Computed values

LDA run on Fe2SiO4 spinel finished: E_form = -2.0 eV/atom [observed: formation enthalpy -1471 kJ/mol (γ, 298 K)]
PET-OMAD-S (machine-learned potential) run on Sn3Se2Te in P-3m1, no. 164 finished: E_form = -0.4 eV/atom
LDA run on VPtSSe3 in Pm, no. 6, isolated sheet, 1 layer (remark: doubtful: it includes the strain energy of another functional's geometry) finished: E_form = -0.5 eV/atom
PBE run on Ge2SnSiO8 in P-1, no. 2 finished: E_form = -1.8 eV/atom
r²SCAN run on In3Al3AsPSb4 in Cm, no. 8 (remark: doubtful: it includes the strain energy of another functional's geometry) finished: E_form = -0.3 eV/atom
PBEsol run on MgCdZn2O4 in I-42m, no. 121 finished: E_form = -1.7 eV/atom
PBE run on zinc blende CdS in F-43m, no. 216 (remark: doubtful: it includes the strain energy of another functional's geometry) finished: E_form = -0.6 eV/atom [observed: formation enthalpy -147.6 kJ/mol (powder, 298 K, oxide melt drop solution calorimetry)]
PET-OMAD-S (machine-learned potential) run on In4GaSb2P3 in Cm finished: E_form = -0.1 eV/atom
PBE+D3(BJ) run on Hf3TaS3Se5 in Pm, no. 6, isolated sheet, 1 layer finished: E_form = -1.2 eV/atom
r²SCAN run on VCoSi in F-43m, no. 216 finished: E_form = -0.5 eV/atom
LAK run on Li4PbSe2I2 in P4/mmm, no. 123 finished: E_form = -1.2 eV/atom
PBE run on In3P2As in Cm, no. 8 finished: E_form = -0.2 eV/atom
PBE run on PbSiGe2 in R3m, no. 160 finished: E_form = 0.2 eV/atom
PBEsol run on SrYCoO4 in I4mm, no. 107 finished: E_form = -2.5 eV/atom
r²SCAN run on Cu4ZrPd3 in Im-3m, no. 229 (remark: doubtful: it includes the strain energy of another functional's geometry) finished: E_form = -0.1 eV/atom
LDA run on GeSi2N4 in P2_1/m, no. 11 (remark: doubtful: it includes the strain energy of another functional's geometry) finished: E_form = -1.2 eV/atom
r²SCAN run on TiTaAl4 in Amm2, no. 38 finished: E_form = -0.4 eV/atom
r2SCAN+SOC run on Ru2PSb in Pmn21 (remark: doubtful: it includes the strain energy of another functional's geometry) finished: E_form = -0.3 eV/atom
PBE+D3(BJ) run on In2SeS in R3m finished: E_form = -0.5 eV/atom
WC run on BaTeO3 in P2_1/m, no. 11 finished: E_form = -2.0 eV/atom
r2SCAN+D4 run on MgCdS2 in R3m (remark: doubtful: it includes the strain energy of another functional's geometry) finished: E_form = -1.3 eV/atom
SevenNet-l3i5 (machine-learned potential) run on Sr3Ca5 in I4/mmm, no. 139 finished: E_form = 0.0 eV/atom
PBEsol run on TaNbCN in R3m, no. 160 finished: E_form = -0.9 eV/atom
MACE-MPA-0+D3(BJ) (machine-learned potential) run on GaLu2InO6 in R3 finished: E_form = -2.9 eV/atom